C6H12ClNO3 (P21): calculated and measured properties

Volume
- calculated, r2SCAN+rVV10: 8.49 Å³/atom
- measured: 8.79 Å³/atom (90 K, diffraction)